HSE06 hybrid DFT predicts that BaC4O4 (I4/mcm) has a calculated E_g of 4.15 eV.
r2SCAN meta-GGA predicts that Ruddlesden–Popper Ti2Sr3O7 has a D_calc of 5.05 g/cc, an energy above the lowest-energy combination of other phases of -2 meV/atom and a cohesive energy E_c of 6.28 eV per atom.
As measured, Zn2VIO7 (Pc) has a volume of 12.99 Å³/atom (293 K, diffraction). r2SCAN meta-GGA gives Zn2VIO7 (Pc) a V/N of 12.9 Å³ per atom.
HSE06 hybrid DFT predicts that gamma-PbCsI3 (Pnma) has a calculated E_g of 2.31 eV.
HSE06 hybrid DFT gives Ca6ThO8 (Fm-3m) a calculated E_g of 5.13 eV.
r2SCAN with the gap of HSE06, with independent particles predicts that Y2Ge2O7 (P21/c) has an extinction coefficient κ of the film at a wavelength of 365 nm of 0.00 and a refractive index n of the film at 365 nm of 1.84.
DFT (PBEsol) predicts that Na2Sr2Ag15 (R-3m) has a V/N of 19.8 Å³ per atom.
r2SCAN+rVV10 predicts that Ga3CuP2Se2 (112) (Fmm2) has a surface energy σ of 0.82 J/m².
HSE06 hybrid DFT gives Li2CuSb (F-43m) a calculated E_g of 0.94 eV.
r2SCAN, intrinsic part, bands filled at 300 K predicts that Hg2SnGeAs4 (I-4) has a r²SCAN intrinsic SHC for a spin current polarized along its flow direction of 31 ħ/e S/cm and an intrinsic spin Hall conductivity calculated with r²SCAN of 22 ħ/e S/cm.
r2SCAN+rVV10 predicts that Sn2ZrO6 (P-31m) has a total magnetic moment per atom of 0.00 μB per atom.
a fit to the RPA's screening (on r2SCAN's bands) predicts that ordered CaTe0.75S0.25 (P-4m2) has a screening parameter of 1.13 Å⁻¹.
Experimentally, Al4SiO8 (mullite, Pbam) has a band gap of 7.7 eV (single crystal, 2:1-mullite). HSE06 hybrid DFT predicts that Al4SiO8 (C2/m) has a calculated minimum vertical gap between the valence and conduction bands of 6.73 eV.
r2SCAN, from the optical spectrum predicts that Al3AuHf2 (R-3m) has a plasma frequency ω_p of the free electrons of 3.53 eV.
r2SCAN+rVV10 predicts that WTa4 (100) (I4/m) has a surface energy σ of 3.25 J/m².
r2SCAN meta-GGA predicts that Zr3MgLa2Sr2O12 (11-2) (P1) has a surface energy σ of 1.30 J/m².